V2P3O10 in P2_1/m / r²SCAN+U / mean atomic volume: 11.7 Å³ per atom
Ag4ZnGe2S7 in Cc / DFT-HSE06 / mean atomic volume: 22.2 Å³ per atom
Sr3Ta5O15 in P4/mbm / DFT-HSE06 / mean atomic volume: 13.3 Å³ per atom
Y7Mn8TiTe8O48 in P-1 / r²SCAN+U / mean atomic volume: 12.3 Å³ per atom
Ca2Ir3O8 in C2/m / DFT-r2SCAN / mean atomic volume: 13.0 Å³ per atom
Fe3GaN in R-3m / DFT-r2SCAN / mean atomic volume: 11.1 Å³ per atom
Pr2NiO4 in I4/mmm / r²SCAN+U / mean atomic volume: 13.2 Å³ per atom [lab value: Pr2NiO4 (Cmce): volume 13.16 Å³/atom (diffraction)]
t-hafnium oxide / DFT-r2SCAN / mean atomic volume: 11.0 Å³ per atom [lab value: HfO2 (P21/c): volume 11.53 Å³/atom (diffraction)]
Mn5SiB2 in I4/mcm / r²SCAN+rVV10 / mean atomic volume: 10.0 Å³ per atom
Sr2IrZn in Amm2 / r²SCAN+rVV10 / mean atomic volume: 27.3 Å³ per atom
Ag2Al2SeS3 in C2 / DFT-HSE06 / mean atomic volume: 22.2 Å³ per atom
Gd2Co2Al in Immm / DFT-r2SCAN / mean atomic volume: 19.2 Å³ per atom [lab value: volume 19.27 Å³/atom (diffraction)]
LaInO in P4/nmm / r²SCAN+rVV10 / mean atomic volume: 23.5 Å³ per atom
westerveldite (iron arsenide) / DFT-r2SCAN / mean atomic volume: 14.0 Å³ per atom [lab value: volume 13.82 Å³/atom (diffraction)]
La3Cu2 in R-3 / DFT-r2SCAN / mean atomic volume: 27.4 Å³ per atom
Sr3Pb2Bi2Te2S6 in P-3m1 / r²SCAN+rVV10 / mean atomic volume: 28.6 Å³ per atom
Ag2HgSnTeSe3 in P1 / HSE06+D3 / mean atomic volume: 28.1 Å³ per atom
Sr16Y8Ta7VO48 in I4/m / DFT-r2SCAN / mean atomic volume: 14.0 Å³ per atom
Y6Bi17HfO36 in P1 / DFT-r2SCAN / mean atomic volume: 17.2 Å³ per atom
hcp yttrium, NM calculation / DFT-r2SCAN / mean atomic volume: 33.5 Å³ per atom [lab value: Y (P63/mmc): volume 33.79 Å³/atom (diffraction)]
Mg4Te3Se in P-4m2 / r²SCAN+rVV10 / mean atomic volume: 31.4 Å³ per atom
K3AuTe in Cmcm / DFT-r2SCAN / mean atomic volume: 40.0 Å³ per atom
CdGa4As4Se in R3m / DFT-r2SCAN / mean atomic volume: 23.8 Å³ per atom
zinc blende tin carbide / r²SCAN+rVV10 / mean atomic volume: 16.0 Å³ per atom
Li3MgAg6 in P4mm / DFT-r2SCAN / mean atomic volume: 16.4 Å³ per atom
Sc4BiS2 in P63/mmc / r²SCAN+rVV10 / mean atomic volume: 21.1 Å³ per atom
Zr2Co3Ga in P6_3/mmc / DFT-r2SCAN / mean atomic volume: 14.7 Å³ per atom
Cd2SnS4 in I-42m / DFT-r2SCAN / mean atomic volume: 26.8 Å³ per atom
Y2SiTe in R-3m / r²SCAN+rVV10 / mean atomic volume: 27.3 Å³ per atom
Ho4Sb3 in I-43d / DFT-r2SCAN / mean atomic volume: 27.0 Å³ per atom [lab value: volume 26.67 Å³/atom (diffraction)]
AgNiPd2O6 in Cmmm / DFT-r2SCAN / mean atomic volume: 10.9 Å³ per atom
PSe in P2_1/c / r²SCAN+rVV10 / mean atomic volume: 26.4 Å³ per atom